Compound & Space group & System & Functional & Remark & Result & experiment \\
\hline
InGaP$_2$ & P3m1, no. 156 & - & GFN1-xTB (tight binding) & - & cell volume per atom 24 Å³ per atom & - \\
Mg$_3$Zn$_5$S$_7$Se & P3m1, no. 156 & - & PBEsol & - & calculated energy band gap 1.7 eV & - \\
pyrite-type GeO$_2$ & - & - & GW (G₀W₀@PBE) & - & calculated smallest valence-to-conduction band gap at the same k-point 1.677 eV & GeO2 (rutile, P42/mnm): band gap 4.68 eV \\
PdFeCo3Ni3 & P4mm & - & PBEsol & - & density of electronic states g(E) within roughly 0.2 eV on either side of the Fermi level 1.183 states/eV per atom; spin polarization around the Fermi energy -70.69 %; largest on-site spin moment 2.700 Bohr magnetons & - \\
LiMnTaO$_4$ & P4$_3$22, no. 95 & - & PBE+U & - & largest on-site spin moment 4.580 Bohr magnetons & - \\
NbZr$_2$N$_3$ & P$\bar{3}$m1, no. 164 & on the lattice of HfZr2N3 & TPSS & - & calculated energy band gap 0.0 eV & - \\
body-centered cubic Pt & - & - & PBE & - & density of electronic states g(E) within roughly 0.2 eV on either side of the Fermi level 0.995 states/eV per atom; mean magnitude of the group velocity on the Fermi surface 6.679 10⁵ m/s; structural energy difference ΔE relative to the fcc phase 93.49 meV per atom & - \\
InGaO2 & R3m & - & PW91 & - & cell volume per atom 17 Å³ per atom & - \\
LaCoO$_3$ & Imma, no. 74 & -3% biaxial strain in the (010) plane & PBE & - & net magnetic moment μ 0.1 Bohr magnetons per atom & LaCoO3 (perovskite, pseudocubic): saturation moment per atom 0.7 μB (10 K, per Co, at 25 kOe in plane; epitaxial film, tensile-strained on SrTiO3/Si(100), SQUID magnetometry) \\
Ge$_2$SiC & P$\bar{6}$m2, no. 187 & at 2 GPa & rVV10 & - & relative change in volume ΔV/V$_0$ -8.855 % & - \\
S$_2$MoO$_9$ & P$\bar{3}$m1, no. 164 & - & MACE-MPA-0 (machine-learned potential) & - & elastic constant C$_{44}$ 135.3 GPa; Poisson's ratio from the Hill-averaged bulk and shear moduli 0.185; speed of sound (longitudinal, polycrystalline) 9.013 km/s; v$_t$ (polycrystal) 5.601 km/s; Debye characteristic temperature from elastic data 823.4 K & - \\
K$_2$SeBr$_6$ & Fm$\bar{3}$m, no. 225 & +1% biaxial strain in the (001) plane, other dimensions held & PBEsol & - & strain energy E$_s$ 0.511 meV per atom; average in-plane stress (tensile positive) 0.313 GPa & - \\
Ti$_2$NbTa$_2$C$_5$ & R3m, no. 160 & -1% uniaxial strain along [0001] & PBEsol & - & density of electronic states g(E) within roughly 0.2 eV on either side of the Fermi level 0.320 states/eV per atom; strain energy E$_s$ 1.593 meV per atom; uniaxial tensile stress (negative in compression) -4.709 GPa & - \\
NaFeAs & P4/nmm & -1% uniaxial strain along [001] & PBE & doubtful & density of electronic states g(E) within roughly 0.2 eV on either side of the Fermi level 0.500 states/eV per atom; strain energy E$_s$ 0.300 meV per atom; uniaxial tensile stress (negative in compression) -0.451 GPa & - \\
wurtzite BN & - & - & PBE & - & mean electronic dielectric constant ε$_∞$ 4.608; static refractive index n(0) averaged over directions 2.147; n$_e$ − n$_o$ 0.037 & BN (cubic): electronic permittivity 4.5 (polycrystal, 298 K, hot-pressed compact of crystallites, infrared reflectivity oscillator analysis); BN (hexagonal layered (hBN), P63/mmc): size of the birefringence 0.9 (single crystal, at 250 nm, optically negative, imaging spectroscopic ellipsometry); BN (phase not stated): refractive index 2.117 (at 589 nm, cation coordination 4, mean if anisotropic) \\
WMoP3Bi & Cm & - & r2SCAN & - & calculated energy band gap 0.0 eV & - \\